Computed values

Q: What does HSE06@PBE give for magnesium germanium nitride(11-20) in P3m1 (9.7 Å slab)?
A: The electron affinity is 3.9 eV.

Task: estimate the rVV10 result for a sheet of 1T-HfSe2 in P-3m1 (2 layers).
Answer: ionization energy 5.7 eV

In the lab, Ga2AlN3 (alloy, P63mc) shows a band gap of 4.09 eV (film, photoluminescence peak).
Task: estimate the DFT-LDA result for C substituting for N (site 1 of 6) in Ga2AlN3 in P3m1 (5.56% C) (remark: doubtful).
Answer: calculated widest gap near the Fermi level 1.994 eV

Q: What does r²SCAN give for defect stannite zinc indium selenide?
A: The formation energy is -0.8 eV/atom.

Task: estimate the GGA-PBE result for MnP-type platinum monogermanide(100) in Pnma (8.6 Å slab) (remark: doubtful: it includes the strain energy of another functional's geometry).
Answer: surface energy 1.2 J/m2

Q: What does r2SCAN+rVV10 give for a two-dimensional crystal of GaInS2 in R3m (1-layer-thick film) (remark: doubtful: it includes the strain energy of another functional's geometry)?
A: The formation energy is -0.7 eV/atom.

Q: What does GGA-PBE give for a neutral H monovacancy (10-fold site) in VHfH4 in R-3m (24 atoms per supercell)?
A: The mean outward shift of the defect site's first shell of neighbours is -0.022 Å and the largest shift of a host atom is 0.057 Å.

Q: What does GGA-PBEsol give for a neutral As monovacancy in aluminum arsenide in Imm2 (biaxially strained by -1.6% in the (110) plane, supercell of 32 atoms, aluminum-rich)?
A: The formation energy is 2.9 eV.

Q: What does PBE+D3(BJ) give for WReSe4 in Cm?
A: The density of states within about 0.2 eV of the Fermi level is 0.383 states/eV per atom.

Task: estimate the GGA-PBE result for a two-dimensional crystal of LaOBiS2.
Answer: electron affinity 4.3 eV

Task: estimate the GGA-PBE result for a neutral Ba-on-Zr antisite in barium zirconate in Cmmm (+0.8% biaxial (110) strain, 30-atom supercell, elemental reference states).
Answer: formation energy 9.2 eV

Task: estimate the r²SCAN result for Co2AlSi2 in P-3m1 (remark: doubtful: it includes the strain energy of another functional's geometry).
Answer: formation energy -0.5 eV/atom

Q: What does r²SCAN give for a neutral S vacancy (next to 1 Cd and 3 Hg) in Hg3Zn2CdS3Se3 in P31m (36-atom cell)?
A: The mean outward shift of the defect site's first shell of neighbours is -0.329 Å and the largest shift of a host atom is 0.797 Å.

Q: What does GGA-PBEsol give for Si6C5Ge in P1?
A: The density of states within about 0.4 eV of the Fermi level is 0.081 states/eV per atom.

Task: estimate the r2SCAN+D3(BJ)-ATM result for a two-dimensional crystal of PtSeTe in P3m1 (2-layer) (remark: doubtful).
Answer: density of states within about 0.2 eV of the Fermi level 0.204 states/eV per atom

Task: estimate the PBE+D3(BJ) result for substitutional Ge on the In site in Ga3InSe2S2 in P3m1 (1 of 4 replaced) (remark: doubtful: the moment doesn't fit the electron count, so bands are partly filled on this k-mesh).
Answer: net spin moment of the cell 0.718 μB and largest spin moment on one atom 0.078 μB